DFT results

## YNi₄InAl₂ intermetallic in No. 12
BEEF-vdW results
cell volume per atom: 16.0 Å³/atom

## GeSiO4 in P21/c
DFT (r2SCAN) results
cell volume per atom: 8.5 Å³/atom

## Sr₄O₃ (strontium oxide) in No. 215
DFT (r2SCAN) results
cell volume per atom: 26.6 Å³/atom

## LaYNi₄Sn₂ intermetallic in No. 187
PET-OMat-S (machine-learned potential) results
cell volume per atom: 18.8 Å³/atom

## As₂S₃Sb₄ in No. 12
DFT (PBEsol) results
cell volume per atom: 24.8 Å³/atom

## NbRhAs (niobium rhodium arsenide) in No. 62
BEEF-vdW results
cell volume per atom: 15.7 Å³/atom

## Sr2Au3Al6 in P-62m
DFT (PBEsol) results
cell volume per atom: 21.0 Å³/atom

## cobalt sulfarsenide (CoAsS) in No. 31
DFT (r2SCAN) results
cell volume per atom: 14.7 Å³/atom
experiment: CoAsS (Pca21): volume 14.49 Å³/atom (diffraction)